DFT results

rev-vdW-DF2 run on LaRhGe3 (No. 107) finished: density of states within about 0.2 eV of the Fermi level = 0.326 states/eV per atom
DFT (PBE) run on cubic scandium mononitride finished: density of states within about 0.2 eV of the Fermi level = 0.022 states/eV per atom, shear modulus (Hill average) = 155.8 GPa, Young's modulus (Hill average) = 370.9 GPa, elastic constant C11 = 389.3 GPa, elastic constant C12 = 105.0 GPa, elastic constant C44 = 165.5 GPa
PET-OMat-S+D3(BJ) (machine-learned potential) run on lithium gallium nitride (No. 141) finished: energy of formation = -0.47 eV per atom
MS2 run on half-Heusler TaFeSb finished: hole mass (harmonic mean over directions) = 0.918 m_e
DFT (PBEsol) run on barium titanium oxide (No. 38) (remark: without LO-TO splitting) finished: top optical phonon = 521 cm⁻¹ [measured: highest zone-centre phonon = 532 cm⁻¹ (Raman scattering)]
DFT (PBEsol) run on rocksalt germanium monoselenide (No. 225), -1.5% equibiaxial strain in (001) finished: volume = 20.8 Å³ per atom [measured: unstrained GeSe (Pnma): volume = 22.91 Å³/atom (diffraction)]
DFT (PBEsol) run on ZrTiN2 (P4/mmm) finished: elastic Debye temperature = 775.0 K
DFT (PBE) run on Rb2CoSe2 (Ibam), on the lattice of Cs2CoSe2 finished: density of states at the Fermi level = 0.858 states/eV per atom, spin polarisation near the Fermi level = -100 %, largest spin moment on one atom = 2.275 μB
DFT (PBEsol) run on Sc3BiO6 (R3) finished: mean electron mass = 1.29 electron masses
DFT (PBE) run on InCuO (No. 67) finished: volume = 18.8 Å³ per atom
PW91 run on magnesium metagermanate (No. 8) finished: calculated band gap = 0.42 eV [measured: MgGeO3 (Pbca): optical gap = 5.68 eV (polycrystal, 295 K, diffuse reflectance)]
DFT (r2SCAN) run on CsLaZr2O6 (No. 38), -2% axial strain in the [010] direction finished: calculated smallest direct gap = 3.816 eV
DFT (PBE) run on Mg2SSe (No. 156), at 4 GPa finished: static permittivity = 6.7
DFT (r2SCAN) run on LiBa3VO6 (No. 167) finished: net moment = 0.00 μB per atom
DFT (PBE) run on Mg5Co9P7 (No. 174), +2% axial strain in the [0001] direction finished: volume = 12.8 Å³ per atom
DFT (PBEsol) run on Be12V (I4/mmm), -0.5% biaxial strain in the (001) plane finished: calculated band gap = 0.00 eV [measured: unstrained Be12V (I4/mmm): band gap = 0 eV (a metal, no gap)]
GFN1-xTB (tight binding) run on Ge5Si3 (No. 156) finished: volume = 23.4 Å³ per atom
DFT (r2SCAN) run on BAl2N3 (No. 186) finished: volume = 9.0 Å³ per atom
DFT (PBE) run on PbZrO2Se (P4/mmm) finished: elastic Debye temperature = 330.8 K
LAK run on romarchite (stannous oxide) (remark: doubtful: the gap is so narrow that the bands may be crossed or inverted) finished: calculated smallest direct gap = 2.278 eV [measured: smallest direct gap = 2.5 eV]
DFT (PBEsol) run on InGa2N2As (P3m1) finished: energy of formation = -0.14 eV per atom
MEAM (force field) run on wurtzite AlN (P63mc), +0.8% biaxial strain in the (11-20) plane finished: lowest optical phonon at the zone centre (negative if imaginary) = 188.2 cm⁻¹
SevenNet-l3i5 (machine-learned potential) run on Hf4TiCN4 (R3m) finished: lowest optical phonon at the zone centre (negative if imaginary) = 66.69 cm⁻¹
DFT (r2SCAN) run on SnGeSi6 (No. 160) (remark: without LO-TO splitting) finished: top optical phonon = 482 cm⁻¹